{"compound": "tetragonal Pt2FeCo", "space_group": "P4/mmm, #123", "method": "DFT (r2SCAN)", "remark": "not the ground state", "magnetic moment [Bohr magnetons per atom]": 0.00}
{"compound": "cubic ZrV", "space_group": "Pm-3m, #221", "system": "uniaxial strain ∥ [001]: -1.2%", "method": "DFT (PBEsol)", "magnetic moment [Bohr magnetons per atom]": 0.00}
{"compound": "tetragonal CrZr2B2", "space_group": "P4/mbm, #127", "system": "+3% biaxial strain in (001), no Poisson relaxation", "method": "DFT (PBEsol)", "remark": "not the ground state", "magnetic moment [Bohr magnetons per atom]": 0.20}
{"compound": "cubic Ir4Ni3MgO12", "space_group": "Im-3, #204", "method": "PBE+U", "magnetic moment [Bohr magnetons per atom]": 0.40}
{"compound": "triclinic Mn3Li2O6", "space_group": "P-1, #2", "method": "PBE+U", "magnetic moment [Bohr magnetons per atom]": 0.00}
{"compound": "hexagonal PbMnO3 (lead manganite)", "space_group": "P63/mmc, #194", "method": "PBEsol+U", "magnetic moment [Bohr magnetons per atom]": 0.60}
{"compound": "trigonal MnHgS2", "space_group": "P3m1, #156", "method": "DFT (PBE)", "remark": "not the ground state", "magnetic moment [Bohr magnetons per atom]": 1.25}
{"compound": "tetragonal ordered MnGa0.5Al0.5Ge", "space_group": "P4mm, #99", "method": "LDA (VWN)", "magnetic moment [Bohr magnetons per atom]": 0.55}
{"compound": "cubic AlFeLa2O6", "space_group": "Fm-3m, #225", "system": "under an applied pressure of 5 GPa", "method": "r²SCAN+rVV10", "magnetic moment [Bohr magnetons per atom]": 0.50}
{"compound": "rhombohedral ordered FeHf0.5Ti0.5O3", "space_group": "R3, #146", "system": "under an applied pressure of 4.5 GPa", "method": "PBE+U", "magnetic moment [Bohr magnetons per atom]": 0.80}
{"compound": "RhCo6Ni5", "space_group": "P3m1", "method": "DFT (r2SCAN)", "magnetic moment [Bohr magnetons per atom]": 1.29}
{"compound": "spinel zinc thiochromite", "method": "DFT (PBEsol)", "magnetic moment [Bohr magnetons per atom]": 0.86, "lab value": "saturation moment per atom 0.8571 μB (single crystal, in a saturating field, 1.5 K, pulsed-field magnetisation)"}
{"compound": "Eu2Ru2Al", "space_group": "Cmce", "method": "PBE+U", "magnetic moment [Bohr magnetons per atom]": 2.83}
{"compound": "rhombohedral FeNi3", "space_group": "R-3m, #166", "method": "r²SCAN+rVV10", "magnetic moment [Bohr magnetons per atom]": 1.23, "lab value": "FeNi3 (Pm-3m): saturation moment per atom 1.183 μB (magnetic induction)"}
{"compound": "trigonal FeCr10Sb6", "space_group": "P-31m, #162", "method": "DFT (PBE)", "magnetic moment [Bohr magnetons per atom]": 0.79}
{"compound": "HfZrMo2O8", "space_group": "Pmmm", "method": "DFT (PBEsol)", "magnetic moment [Bohr magnetons per atom]": 0.33}